Within DD-r2SCANH, CaTeO$_4$ in Pbcn, No. 60 is found to have a calculated largest spacing between adjacent energy levels near the Fermi level of 6.188 eV and a calculated highest occupied to lowest unoccupied eigenvalue gap of 6.188 eV. A substitutional molybdenum impurity at the sulfur site (MoS) (site 8 of 8) in AsS$_2$ in P2$_1$, No. 4 (1-in-16 replacement) was studied in DFT-HSE06, where its calculated largest spacing between adjacent energy levels near the Fermi level equals 1.240 eV and its calculated highest occupied to lowest unoccupied eigenvalue gap equals 1.240 eV. A substitutional lanthanum impurity at the scandium site (LaSc) in Sc$_4$C$_3$ in I$\bar{4}$3d, No. 220 (1-in-16 replacement) was studied in DFT-HSE06, where its calculated largest spacing between adjacent energy levels near the Fermi level equals 1.068 eV and its calculated highest occupied to lowest unoccupied eigenvalue gap equals 1.068 eV. A substitutional bromine impurity at the chlorine site (BrCl) in AcSCl in F$\bar{4}$3m, No. 216 (1-in-16 replacement) was studied in DFT-HSE06, where its calculated largest spacing between adjacent energy levels near the Fermi level equals 4.644 eV and its calculated highest occupied to lowest unoccupied eigenvalue gap equals 4.644 eV. A neutral Fe-on-Mo antisite in CsFeMo2O8 in P-3 (36-atom cell) was studied in DFT-HSE06 (remark: not the ground state), where its calculated largest spacing between adjacent energy levels near the Fermi level equals 3.011 eV, its calculated highest occupied to lowest unoccupied eigenvalue gap equals 3.011 eV, its net spin magnetic moment per cell equals 17 μB and its maximum spin magnetic moment on a single atom equals 4.180 μB. A neutral native lead interstitial (Pb$_\text{i}$) in SrCaPb$_2$Te$_4$ in P2/m, No. 10 (32-atom simulation cell) was studied in AM05, where its calculated largest spacing between adjacent energy levels near the Fermi level equals 0.576 eV and its calculated highest occupied to lowest unoccupied eigenvalue gap equals 0.576 eV. fergusonite LaNbO$_4$ in C2/c, No. 15 was studied in HISS+SOC, where its calculated largest spacing between adjacent energy levels near the Fermi level equals 6.097 eV and its calculated highest occupied to lowest unoccupied eigenvalue gap equals 6.097 eV. In experiments on it, the optical gap is 4.35 eV (from a fit that allows for excitons, at an unstated temperature, by diffuse reflectance, on a powder). KBH$_4$ in P4$_2$/nmc, No. 137 was studied in DFT-HSE06, where its calculated largest spacing between adjacent energy levels near the Fermi level equals 7.433 eV and its calculated highest occupied to lowest unoccupied eigenvalue gap equals 7.433 eV. A neutral Va_Se center (site 2 of 2) in lithium aluminum diselenide (LiAlSe2) in Pna21, #33 (32-atom cell) was studied in DD-r2SCANH, where its calculated largest spacing between adjacent energy levels near the Fermi level equals 4.166 eV and its calculated highest occupied to lowest unoccupied eigenvalue gap equals 4.166 eV. Experiment gives undoped LiAlSe2 (Pna21) a band gap of 3.6 eV (powder, optical band gap). A substitutional cadmium impurity at the aluminum site (CdAl) (site 1 of 2) in ScInAl$_2$N$_4$ in Pmm2, No. 25 (1-in-8 replacement) was studied in DFT-HSE06 (remark: doubtful: the moment doesn't fit the electron count, so bands are partly filled on this k-mesh), where its calculated largest spacing between adjacent energy levels near the Fermi level equals 1.455 eV, its calculated highest occupied to lowest unoccupied eigenvalue gap equals 0.000 eV, its net spin magnetic moment per cell equals 0.750 μB and its maximum spin magnetic moment on a single atom equals 0.152 μB. Within DFT-HSE06, a substitutional selenium impurity at the nitrogen site (SeN) in Ba$_3$ZnN$_2$O in P4/mmm, No. 123 (1-in-8 replacement) is found to have a calculated largest spacing between adjacent energy levels near the Fermi level of 1.186 eV and a calculated highest occupied to lowest unoccupied eigenvalue gap of 0.000 eV. Within DSH, Zn substituting for Cd (site 2 of 2) in BeCd3S4 in I-42m (1 in 12) is found to have a calculated largest spacing between adjacent energy levels near the Fermi level of 3.279 eV and a calculated highest occupied to lowest unoccupied eigenvalue gap of 3.279 eV. A substitutional selenium impurity at the aluminum site (SeAl) in chalcopyrite CuAlS$_2$ (1-in-8 replacement) was studied in mBEEF, where its calculated largest spacing between adjacent energy levels near the Fermi level equals 0.769 eV and its calculated highest occupied to lowest unoccupied eigenvalue gap equals 0.132 eV. In experiments on undoped CuAlS2 (I-42d), the band gap is 3.58 eV (single crystal, A exciton series limit, low temperature, exciton reflectivity). Cr substituting for Bi in rhombohedral BiFeO3 in R3c (1 in 8) was studied in r2SCAN+rVV10, where its calculated largest spacing between adjacent energy levels near the Fermi level equals 1.710 eV and its calculated highest occupied to lowest unoccupied eigenvalue gap equals 1.710 eV. A neutral vacant lead site (VPb) (site 1 of 2) in SrPb$_2$Ti$_3$O$_9$ in Pm, No. 6 (30-atom simulation cell) was studied in evGW0@r2SCAN (remark: doubtful), where its calculated largest spacing between adjacent energy levels near the Fermi level equals 2.033 eV. Within vdW-DF2, a substitutional rhodium impurity at the strontium site (RhSr) in Sr$_2$SnO$_4$ in P4$_2$/ncm, No. 138 (1-in-8 replacement) is found to have a calculated largest spacing between adjacent energy levels near the Fermi level of 0.600 eV and a calculated highest occupied to lowest unoccupied eigenvalue gap of 0.600 eV. Measurements on undoped Sr2SnO4 (Cmce) find an optical gap of 4.6 eV (roughly, at an unstated temperature, by optical absorption). Within DFT-r2SCAN, Mg$_2$CdZn$_2$O$_5$ in R$\bar{3}$m, No. 166 is found to have a calculated largest spacing between adjacent energy levels near the Fermi level of 2.159 eV and a calculated highest occupied to lowest unoccupied eigenvalue gap of 2.159 eV. A substitutional calcium impurity at the magnesium site (CaMg) in MgIn$_2$SnAs$_4$ in I$\bar{4}$2m, No. 121 (1-in-4 replacement) was studied in DFT-HSE06, where its calculated largest spacing between adjacent energy levels near the Fermi level equals 0.838 eV and its calculated highest occupied to lowest unoccupied eigenvalue gap equals 0.838 eV. Within HSEsol, Föppl-structure LiO is found to have a calculated largest spacing between adjacent energy levels near the Fermi level of 4.321 eV and a calculated highest occupied to lowest unoccupied eigenvalue gap of 4.321 eV. Experiment gives LiO (P63/mmc) an optical gap of 3.0 eV (powder, 295 K, UV/Vis diffuse reflectance). Within DFT-HSE06, a neutral vacant yttrium site (VY) (site 2 of 3) in Y$_3$Sc$_4$AlN$_8$ in P2, No. 3 (32-atom simulation cell) (remark: doubtful: the moment doesn't fit the electron count, so bands are partly filled on this k-mesh) is found to have a calculated largest spacing between adjacent energy levels near the Fermi level of 0.389 eV, a calculated highest occupied to lowest unoccupied eigenvalue gap of 0.000 eV, a net spin magnetic moment per cell of 1.75 μB and a maximum spin magnetic moment on a single atom of 0.286 μB. Within DFT-HSE06, a substitutional antimony impurity at the germanium site (SbGe) in CaMgGe in P4/nmm, No. 129 (1-in-8 replacement) is found to have a calculated largest spacing between adjacent energy levels near the Fermi level of 0.620 eV and a calculated highest occupied to lowest unoccupied eigenvalue gap of 0.000 eV. Within DFT-r2SCAN, neutral fluorine at an interstitial site (F$_\text{i}$) in rhombohedral UCaO$_4$ (24-atom simulation cell) (remark: doubtful: the cell isn't fully relaxed) is found to have a calculated largest spacing between adjacent energy levels near the Fermi level of 2.370 eV and a calculated highest occupied to lowest unoccupied eigenvalue gap of 0.000 eV. Neutral hydrogen at an interstitial site (H$_\text{i}$) in Ba$_3$Hf$_2$MnO$_9$ in P$\bar{3}$m1, No. 164 (30-atom simulation cell) was studied in HSEsol, where its calculated largest spacing between adjacent energy levels near the Fermi level equals 2.591 eV, its calculated highest occupied to lowest unoccupied eigenvalue gap equals 2.591 eV, its net spin magnetic moment per cell equals 7 μB and its maximum spin magnetic moment on a single atom equals 3.690 μB. A neutral vacant indium site (VIn) (site 2 of 2) in ScInAlN$_3$ in P2/m, No. 10 (48-atom simulation cell) was studied in DFT-HSE06 (remark: doubtful: the moment doesn't fit the electron count, so bands are partly filled on this k-mesh), where its calculated largest spacing between adjacent energy levels near the Fermi level equals 2.106 eV, its calculated highest occupied to lowest unoccupied eigenvalue gap equals 0.000 eV, its net spin magnetic moment per cell equals 1.5 μB and its maximum spin magnetic moment on a single atom equals 0.197 μB. BiO$_2$ in Pnna, No. 52 was studied in revM06, where its calculated largest spacing between adjacent energy levels near the Fermi level equals 4.048 eV and its calculated highest occupied to lowest unoccupied eigenvalue gap equals 4.048 eV. As measured, BiO2 (monoclinic, C2/c) has an optical gap of 2.0 eV (powder, UV-Vis diffuse reflectance). Within DFT-r2SCAN, a substitutional phosphorus impurity at the oxygen site (PO) (4-fold site) in Sr$_3$Sc$_2$O$_5$Te in P4/mmm, No. 123 (5% P substitution) is found to have a calculated largest spacing between adjacent energy levels near the Fermi level of 2.544 eV and a calculated highest occupied to lowest unoccupied eigenvalue gap of 0.000 eV. A substitutional lead impurity at the gallium site (PbGa) in Li$_2$InGaS$_4$ in I$\bar{4}$, No. 82 (1-in-4 replacement) was studied in DFT-HSE06 (remark: doubtful), where its calculated largest spacing between adjacent energy levels near the Fermi level equals 1.245 eV, its net spin magnetic moment per cell equals 0.500 μB and its maximum spin magnetic moment on a single atom equals 0.080 μB. A substitutional indium impurity at the vanadium site (In$_\text{V}$) in BaVF$_6$ in R$\bar{3}$m, No. 166 (12.5% In substitution) was studied in DFT-HSE06, where its calculated largest spacing between adjacent energy levels near the Fermi level equals 1.956 eV, its calculated highest occupied to lowest unoccupied eigenvalue gap equals 1.489 eV, its net spin magnetic moment per cell equals 6 μB and its maximum spin magnetic moment on a single atom equals 0.830 μB. Within DFT-HSE06, a niobium atom occupying a tantalum lattice site in CaNO2Ta in #140 (1 in 8) is found to have a calculated largest spacing between adjacent energy levels near the Fermi level of 2.201 eV and a calculated highest occupied to lowest unoccupied eigenvalue gap of 2.201 eV. Experimentally, undoped CaNO2Ta (Pnma) has an optical gap of 2.4 eV (powder, diffuse reflectance onset). Within PBEsol+D3(BJ), neutral antisite phosphorus on the aluminum sublattice (PAl) (next to 1 As and 3 P) in GaAl$_3$P$_3$As in Amm2, No. 38 (32-atom simulation cell) is found to have a calculated largest spacing between adjacent energy levels near the Fermi level of 0.461 eV and a calculated highest occupied to lowest unoccupied eigenvalue gap of 0.000 eV. Within r2SCAN+D3(BJ), Sb substituting for As in InAsS3 in Pnma (1 in 8) is found to have a calculated largest spacing between adjacent energy levels near the Fermi level of 1.070 eV and a calculated highest occupied to lowest unoccupied eigenvalue gap of 1.070 eV. Ga$_4$Al$_3$P$_7$ in R3, No. 146 was studied in r2SCAN+rVV10, where its calculated largest spacing between adjacent energy levels near the Fermi level equals 1.853 eV and its calculated highest occupied to lowest unoccupied eigenvalue gap equals 1.853 eV.